Calculated properties

## TiTe2 (Fd-3m)
PBEsol results
mean atomic volume: 26.2 A^3/atom
experiment: TiTe2 (P-3m1): volume 26.76 Å³/atom (diffraction)